Simulation summary

When tetragonal TaO(PO4) is calculated with r²SCAN, the formation energy from the elements is -2.79 eV atom⁻¹.
When CaSO4 (#63) is calculated with GGA-PBE, the mass per unit volume is 2.84 g cm⁻³, the ΔE vs. competing phases is -209 meV per atom and the E_coh is 5.09 eV atom⁻¹. In experiments on it, the density is 2.98 g/cm³ (anhydrite, specific gravity) and the cohesive energy is 2887.8 kJ/mol, or 4.9883 eV per atom (298.15 K, enthalpy of atomisation at 298 K).
When Li2TiWO6 (#146) is calculated with r²SCAN, the net magnetic moment μ is 0.00 μ_B/atom.
When Si (#59) is calculated with r²SCAN, the formation energy from the elements is 0.07 eV atom⁻¹.
We ran r²SCAN on TiMoSn (#194) and found that its mean atomic volume is 17.9 Å³/atom.
When YRhSi (#129) is calculated with r²SCAN+rVV10, the formation energy from the elements is -1.07 eV atom⁻¹.
We ran GGA-PBE on full-Heusler Co2MnSb and found that its highest magnetic moment on any atom is 3.43 μ_B, its magnetic polarization J is 1.28 T, its magnitude of the spin polarization at the Fermi level is 98 % and its E(lowest non-FM order) − E(FM) is 122 meV per magnetic atom.
When TlReOCl5 (#9) is calculated with r²SCAN+rVV10, the net magnetic moment μ is 0.00 μ_B/atom.
We ran GGA-PBE on CaReMnB6 (#44) and found that its compression modulus is 215 GPa.
We ran HSE on Rb2InGaH4 (Pmma) and found that its computed Eg is 1.01 eV.
When KTlBr2 (#166) is calculated with r²SCAN+rVV10, the mean atomic volume is 35.6 Å³/atom.
We ran GGA-PBE on BaSr2Mg3Ge3 (#11) and found that its formation energy from the elements is -0.54 eV atom⁻¹.
When KLiTe (#194) is calculated with GGA-PBE, the computed direct gap Eg^dir is 2.29 eV.
We ran r²SCAN on YOBr (Pmmn) and found that its mass per unit volume is 4.14 g cm⁻³ and its ΔE vs. competing phases is 63 meV per atom.
When Na2S2O7 (C2) is calculated with G0W0 with spin-orbit coupling, the computed Eg is 9.40 eV.
When calomel (HgCl) is calculated with r²SCAN+D4, the mean atomic volume is 27.5 Å³/atom. As measured, it has a volume of 27.35 Å³/atom (diffraction).
We ran r²SCAN+rVV10 on BaGdCuTe3 (#63) and found that its mean atomic volume is 31.2 Å³/atom.
When NaCaLuF6 (#143) is calculated with HSE, the computed direct gap Eg^dir is 9.67 eV, the mass per unit volume is 5.38 g cm⁻³ and the ΔE vs. competing phases is 2 meV per atom.
We ran GGA-PBE on Lu2S3 (#70) and found that its net magnetic moment μ is 0.00 μ_B/atom.
When hexagonal BN is calculated with HSE, the computed Eg is 5.47 eV. In experiments on it, the band gap is 5.9 eV (hexagonal).
When K2VO(O2)2F (Pnma) is calculated with r²SCAN, the mass per unit volume is 2.69 g cm⁻³, the ΔE vs. competing phases is 138 meV per atom and the E_coh is 4.32 eV atom⁻¹.
When LuYAu2Si2 (#187) is calculated with r²SCAN, the mean atomic volume is 19.7 Å³/atom.
We ran r²SCAN on CeMn2Ge2N (#123) and found that its mean atomic volume is 15.7 Å³/atom.
When Na2MgF4 (#227) is calculated with r²SCAN, the mean atomic volume is 12.8 Å³/atom.